Simulation summary

Crystal & Space group & lab value & Theory & Remark & Result \\
\hline
Li2BaRh4Ge2 & P4/mmm & - & DFT-r2SCAN & - & volume 17.1 Å³ per atom \\
Gd2Rh11H7 & P4/mmm & - & DFT-r2SCAN & - & shear modulus 66 GPa; Young's modulus 176 GPa \\
inverse Heusler Mn2CoSi & - & - & DFT-r2SCAN & - & formation energy -0.32 eV per atom \\
cubic cesium antimonide & Fm-3m & - & DFT-r2SCAN & - & magnetic moment 0.00 μB per atom \\
RbBeAs & P21/m & - & r2SCAN+rVV10 & - & density 3.41 g/cm³; cohesive energy 3.11 eV/atom \\
Hf5Sn2Sb2 & Cmcm & - & r2SCAN+rVV10 & - & magnetic moment 0.00 μB per atom \\
KBa4PbGe2 & I4/mcm & - & DFT-r2SCAN & - & formation energy -0.61 eV per atom \\
RbNiBr3 & P63/mmc & - & r2SCAN+U+rVV10 & - & formation energy -1.22 eV per atom \\
Zr3Ti2As3 & P63/mcm & - & DFT-r2SCAN & - & magnetic moment 0.00 μB per atom \\
Na3Co2O5 & C2/m & - & r2SCAN+U & the magnetic order is undecided & magnetic moment 0.00 μB per atom \\
AgScSe2 & Pnma & AgScSe2 (orthorhombic, AgErSe2 type, P212121): density 5.33 g/cm³ (X-ray density) & r2SCAN+rVV10 & - & density 6.02 g/cm³; energy above competing phases 22 meV/atom; cohesive energy 4.46 eV/atom \\
potassium hexafluoromolybdate(III) & Fm-3m & - & r2SCAN+U & - & theoretical band gap 3.57 eV \\
Pd3Mo2Cl12 & P2/m & - & r2SCAN+U+rVV10 & - & volume 22.0 Å³ per atom \\
gallium phosphate & Cmm2 & GaPO4 (P3121): density 3570 kg/m³ & DFT-r2SCAN & - & density 2.06 g/cm³; energy above competing phases 32 meV/atom; cohesive energy 5.21 eV/atom \\
α-NaMnO2 & C2/m & volume 10.70 Å³/atom (diffraction) & r2SCAN+U & - & volume 10.8 Å³ per atom \\
Pb3(PF6)F5 & C2/m & - & r2SCAN+rVV10 & - & magnetic moment 0.00 μB per atom \\